Simulation summary

CoZn4S5 in I-4, No. 82 by r2SCAN → bulk modulus 78 GPa
La2AcPo3 in Immm by r2SCAN → bulk modulus 50 GPa
TaCrO4 in P2/m, No. 10 by r2SCAN+U → bulk modulus 168 GPa [experiment: TaCrO4 (alloy, P42/mnm): bulk modulus 181 GPa]
FeIr2 in Immm by r2SCAN → bulk modulus 279 GPa
Co6Ni7SrO18 in P-1, No. 2 by r2SCAN+U → bulk modulus 167 GPa
Bi6TeO12 in R-3 by r2SCAN → bulk modulus 70 GPa
TaW4SiB2 in I4/mcm by r2SCAN → bulk modulus 308 GPa
Se16S2 in P-1, No. 2 by r2SCAN → bulk modulus 9 GPa
WTaLiO6 in R3, No. 146 by r2SCAN → bulk modulus 101 GPa
Fe2NiBe2Ga in P4/mmm by r2SCAN → bulk modulus 153 GPa
ScBC in P63/mmc by r2SCAN → bulk modulus 231 GPa
Sc3LuLi4C2O4 in C2/m, No. 12 by r2SCAN → bulk modulus 132 GPa
InSn4Sb7 in P3m1 by r2SCAN+rVV10 → bulk modulus 30 GPa
MnSnGeO6 in P312 by r2SCAN+U → bulk modulus 229 GPa
Ga5P3Se3 in Pmm2, No. 25 by r2SCAN+rVV10 → bulk modulus 63 GPa
NaFeSe2O6 in P-3m1, No. 164 by r2SCAN → bulk modulus 52 GPa
Ag6Ge4Si4BP13 in I-4, No. 82 by r2SCAN → bulk modulus 84 GPa
Dy5Mg24 in I-43m by r2SCAN → bulk modulus 42 GPa
Al2CaSi2As2 in R-3m, No. 166 by r2SCAN → bulk modulus 73 GPa
BiO2F in P4/mmm, No. 123 by r2SCAN → bulk modulus 83 GPa
Sc4Ca3O8 in Cmcm, No. 63 by r2SCAN → bulk modulus 148 GPa
InAgTi in F-43m, No. 216 by r2SCAN → bulk modulus 98 GPa
InCdBeAgPo4 in I-4, No. 82 by r2SCAN → bulk modulus 39 GPa
O3-CoNaO2 by r2SCAN+rVV10 → bulk modulus 164 GPa